Simulation summary

With PBEsol, we obtain for CoCrGe2 [P2_1] (-3% uniaxial strain along [001]) a DOS within ~0.2 eV of EF of 0.782 states/eV per atom, a DOS spin polarization near EF of -12.72 % and a maximum spin magnetic moment on a single atom of 0.732 μ_B. With MACE-MPA-0 (machine-learned potential), we obtain for CoNi2Ru [P3m1] a second-order elastic constant C44 of 86.78 GPa, a polycrystalline Poisson's ratio ν (Hill average) of 0.288, a longitudinal sound velocity vl (polycrystalline) of 5.939 km/s, a vt (polycrystal) of 3.238 km/s and an elastic Debye temperature θD of 472.7 K. With PET-OMAD-S (machine-learned potential), we obtain for Sn5Si7 [P3m1] (+1.6% biaxial strain in the (10-10) plane, other dimensions held) a ΔE vs. the undeformed cell of 5.751 meV per atom and an average in-plane stress (tensile positive) of 2.165 GPa. Calculations on TaNbMo2C2 [P3m1] (P3m1 order with 30% unlike pairs) with PET-OMat-S (machine-learned potential) yield a bulk modulus K of 241 GPa. With TPSS, we obtain for WVCN [P2/m] (remark: doubtful: it includes the strain energy of another functional's geometry) a ΔEf of -0.5 eV atom⁻¹. Calculations on HfZrSi2O8 [I-4m2] (-1.5% biaxial strain in the (001) plane) with LDA yield a calculated band-gap energy of 5.0 eV. With PBE, we obtain for AgIn4AuSn4 [C2] (+2.4% biaxial strain in the (010) plane, other dimensions held) (remark: doubtful) a DOS within ~0.2 eV of EF of 0.471 states/eV per atom. Calculations on RuCuGa [I4mm] (on the lattice of RuCuAl) with PBEsol yield a DOS within ~0.2 eV of EF of 0.954 states/eV per atom and an average Fermi velocity of 2.988 10⁵ m/s. Calculations on HfZr2N3 [P2/m] with PBEsol (remark: doubtful: it includes the strain energy of another functional's geometry) yield a ΔEf of -2.0 eV atom⁻¹. Calculations on GaAlAsSb [R3m] with PBEsol yield a lowest zone-center optical phonon frequency (negative if imaginary) of 48.13 cm-1. Calculations on CuGaO2 [R3m] with LDA yield a DOS within ~0.2 eV of EF of 0.341 states/eV per atom and an average Fermi velocity of 1.843 10⁵ m/s. Calculations on body-centered cubic Nb with WC yield a bulk modulus K of 181 GPa. As measured, it has a bulk modulus of 170 GPa. Calculations on Na4Br3Cl [Pm-3m] (at 1 GPa) with PBEsol yield a volume per atom of 24 Å^3/atom. With PBE, we obtain for Ga8N5P3 [P3m1] (-1.5% biaxial strain in the (0001) plane) a volume per atom of 15 Å^3/atom. With BLYP, we obtain for Ruddlesden-Popper Sr2ZrO4 [I4/mmm] a hole eff. mass (directional harmonic avg.) of 1.540 m0. Calculations on Ca2SnTeO6 [C2/m] with SevenNet-l3i5 (machine-learned potential) yield a shear modulus (VRH average) of 54.32 GPa, a Young's modulus (Voigt–Reuss–Hill average) of 143.6 GPa, a polycrystalline Poisson's ratio ν (Hill average) of 0.321, a longitudinal sound velocity vl (polycrystalline) of 6.355 km/s, a vt (polycrystal) of 3.260 km/s and an elastic Debye temperature θD of 454.1 K. With LDA, we obtain for CoBr2 [P-3m1] (spins ferromagnetic) a magnetization M of 0.9 μB per atom. Calculations on GaAl3N4 [P-43m] (+3.6% shear strain between [001] and [110]) with GW (G₀W₀@PBEsol) yield a calculated minimum direct energy gap of 4.629 eV. In experiments on Al0.75Ga0.25N (alloy, wurtzite, P63mc), the band gap is 5.25 eV (film, 300 K, deep-UV photoluminescence). Calculations on KCuI3 [P6_3/mmc] with PBE yield a lowest zone-center optical phonon frequency (negative if imaginary) of -33.65 cm-1. With r²SCAN, we obtain for columbite-type SnO2 a shear modulus (VRH average) of 91.97 GPa, a Young's modulus (Voigt–Reuss–Hill average) of 239.2 GPa, a polycrystalline Poisson's ratio ν (Hill average) of 0.301, a longitudinal sound velocity vl (polycrystalline) of 6.790 km/s and a vt (polycrystal) of 3.626 km/s. As measured, SnO2 (P42/mnm) has a shear modulus of 101.7 GPa, a Young's modulus of 263 GPa (298 K), a Poisson's ratio of 0.29 (298 K) and a longitudinal speed of sound of 7.046 km/s (single crystal, Voigt-Reuss-Hill average of ultrasonic elastic constants). As measured, SnO2 (cassiterite, P42/mnm) has a transverse speed of sound of 3.4 km/s. Calculations on Ir6AgNi [P-6m2] with MACE-MPA-0 (machine-learned potential) yield a ΔEf of 0.3 eV atom⁻¹. With MACE-MPA-0+D3(BJ) (machine-learned potential), we obtain for alpha-MgCl2 [R-3m] a volume per atom of 22 Å^3/atom. Measurements on it find a volume of 21.88 Å³/atom (diffraction). With LDA, we obtain for GaAs [P6_3/mmc] a DOS within ~0.2 eV of EF of 0.410 states/eV per atom, an average Fermi velocity of 8.696 10⁵ m/s, a shear modulus (VRH average) of 21.64 GPa, a Young's modulus (Voigt–Reuss–Hill average) of 59.76 GPa, an energy difference ΔE with respect to the zincblende phase of 314.8 meV per atom and a polycrystalline Poisson's ratio ν (Hill average) of 0.381. Experiment gives GaAs (F-43m) a Young's modulus of 116 GPa and a Poisson's ratio of 0.24. Experiment gives GaAs (phase not stated) a shear modulus of 46.6 GPa (isotropic average). Calculations on Ga4Sb3Bi [P-43m] (+1.6% biaxial strain in the (001) plane) with PET-OMAD-S (machine-learned potential) yield a ΔE vs. the undeformed cell of 2.840 meV per atom and an average in-plane stress (tensile positive) of 0.969 GPa.